RPBE run on PtNiSi2 (P4mm) finished: volume = 13.6 Å³/atom
WC run on rutile germanium oxide (P4_2/mnm) finished: formation energy = -1.70 eV/atom; vs measured: formation enthalpy -580.1 kJ/mol (298.15 K)